DFT results

Crystal  Space group  System  experiment  Method  Result
TaTe3  P21/m  -  -  r²SCAN  root-mean-square Fermi speed ⟨v_F²⟩^(1/2) 6.87 10⁵ m/s; difference between the maximum and minimum plasma frequencies (r2SCAN) 4.45 eV
pyrite-type SiP2  Pa-3  -  -  HSE  total magnetic moment per atom 0.0 Bohr magnetons per atom
cubic ordered RbGa₀.₅Al₀.₅F₃  Fm-3m, cubic  -  -  r2SCAN, of the electrons alone, at long wavelengths  index of refraction 1.549; optical anisotropy Δn 0.000
hexagonal Rh₃YB₂  P6/mmm, hexagonal  -  -  r²SCAN  volumetric mass density 8.86 g cm⁻³; E_coh per atom 6.22 eV/atom; Fermi-level density of states 0.368 per eV per atom
Sr2ThS3  C2/m  -  -  GGA-PBEsol  volumetric mass density 5.66 g cm⁻³; Fermi-level density of states 0.48 per eV per atom
rhombohedral Ba₂PCl  R-3m, rhombohedral  -  -  G0W0 from r2SCAN (with r2SCAN's spin-orbit coupling added)  computed minimum direct band gap (G0W0+SOC) 2.27 eV; computed minimum direct gap minus fundamental gap from G0W0 with spin-orbit coupling 0.00 eV
monoclinic Sn₃PbSe₂S₂  Pm, monoclinic  -  -  r²SCAN  average electron effective mass 0.22 m₀
monoclinic Bi₄RuBr₂  C2/m, monoclinic  -  -  HSE  computed direct gap Eg^dir 1.01 eV
tetragonal Au₂Sc  I4/mmm, tetragonal  -  -  r2SCAN, from the optical spectrum  plasma frequency of the conduction electrons 4.61 eV
orthorhombic ZrCuKSe₃  Cmcm, orthorhombic  -  -  r2SCAN+rVV10  frequency of the softest optical mode at the Brillouin-zone center 43 cm⁻¹; highest optical phonon frequency for q → 0 including the nonanalytic term 251 cm⁻¹; average polar-mode frequency ⟨ω⟩ 58 cm⁻¹
hexagonal YGe₂  P6/mmm, hexagonal  -  -  GGA-PBE  smallest principal plasma frequency 5.10 eV; maximum directional plasma frequency ωp,max 6.14 eV; root-mean-square Fermi speed ⟨v_F²⟩^(1/2) 7.86 10⁵ m/s; bulk resistivity times mean free path, ρ0λ 12.1 10⁻¹⁶ Ω m²; minimum ρλ over the transport axes 11.1 10⁻¹⁶ Ω m²; resistivity–mean free path product along the least favorable axis 14.7 10⁻¹⁶ Ω m²
tetragonal WSc₃C₄  I4/mmm, tetragonal  -  -  r²SCAN  mean atomic volume 12 Å³/atom
α-caesium lead triiodide  Pm-3m, cubic  -  CsPbI3 (Pnma): volume 44.51 Å³/atom (295 K, diffraction)  r²SCAN  mean atomic volume 51 Å³/atom
hexagonal Ga₃PtIr₂Ti₃  P-62m, hexagonal  -  -  r²SCAN  mean atomic volume 15 Å³/atom
trigonal ZnMg₂F₆  P321, trigonal  -  -  r²SCAN  decomposition energy ΔEd (compound minus competing phases) 19 meV/atom
orthorhombic CaLi₂NaF₅  Pmm2, orthorhombic  -  -  r²SCAN  total magnetic moment per atom 0.0 Bohr magnetons per atom
monoclinic MoO₃·2H₂O  P2₁, monoclinic  -  -  HSE  computed bandgap energy 3.6 eV
1T-zirconium(IV) selenide  -  -  -  DD-RSH-CAM with spin-orbit coupling  computed Eg^dir − Eg (DD-RSH-CAM) 0.78 eV
LaIrIn5  P4/mmm  -  -  PBEsol with the coupling to phonons  electronic specific heat coefficient γ 7.10 mJ/(mol K²)
Zr2NbMoC4  P-6m2  -  -  linear response in PBEsol  electron-phonon mass enhancement parameter λ 0.70
tetragonal La₄PoO₄Se  P4/mmm, tetragonal  -  -  HSE  computed direct gap Eg^dir 2.44 eV
orthorhombic Cd₂MgSr₂  Immm, orthorhombic  wavelength: 350, thickness: 10  -  GGA-PBEsol  minimum principal-axis plasma energy ħω_p,min 3.26 eV; ratio of the second-largest to the largest principal plasma energy 0.95; reflectance (350 nm) 46 %; plasmonic quality factor −ε1/ε2 at 350 nm 0.53; CIELAB L* 86; CIE a* 4
monoclinic Li₂Si₆O₁₃  C2, monoclinic  -  -  r2SCAN+rVV10  mean atomic volume 13 Å³/atom
hexagonal Pb₂CaP₂  P6₃/mmc, hexagonal  -  -  r2SCAN, of the electrons alone, at long wavelengths  optical anisotropy Δn 0.435; index of refraction 3.180
hexagonal Pt₂Ac  P6/mmm, hexagonal  -  -  GGA-PBE  volumetric mass density 13.72 g cm⁻³; decomposition energy ΔEd (compound minus competing phases) -46 meV/atom; E_coh per atom 5.92 eV/atom; Fermi-level density of states 1.32 per eV per atom
trigonal TlSbP₂O₈  P-3, trigonal  -  -  HSE  computed direct gap Eg^dir 4.89 eV
Pb2ZnWO6  R3m  -  -  HSE  computed bandgap energy 3.7 eV
cubic GaRhTiMg  F-43m, cubic  -  -  r2SCAN+rVV10  volumetric mass density 6.87 g cm⁻³; decomposition energy ΔEd (compound minus competing phases) 61 meV/atom; E_coh per atom 4.46 eV/atom
spinel Sc₂MgTe₄  -  -  -  r²SCAN  total magnetic moment per atom 0.0 Bohr magnetons per atom
cubic Zn₂Mo  Fd-3m, cubic  -  -  r²SCAN  total magnetic moment per atom 0.0 Bohr magnetons per atom
chalcopyrite CuGaSe2  I-42d  -  electronic permittivity 7.3 (chalcopyrite, from refractive index squared), size of the birefringence 0.007 (ne > no), refractive index 2.72 (chalcopyrite)  an independent-particle absorption spectrum (r2SCAN, shifted to HSE06's gap)  ε∞ (IPA) 8.16; independent-particle birefringence Δn in the long-wavelength limit 0.010; static refractive index in the independent-particle approximation 2.86; polarization anisotropy of the absorption onset 0.11 eV; computed absorption onset relative to the band gap 0.09 eV
orthorhombic AlMnB  Cmcm, orthorhombic  -  -  GGA-PBE  maximum atomic magnetic moment μ_max 1.34 μ_B; Js 0.00 T; magnitude of the spin polarization at the Fermi level 0.0 %; ferromagnetic stabilization energy relative to the lowest competing magnetic order -13 meV per magnetic atom